Computed values

We ran rVV10 on Heusler Ni₂TiGa and found that its energy of formation is -0.51 eV/atom. Measurements on it find a formation enthalpy of -170 kJ/mol (298 K, direct reaction calorimetry).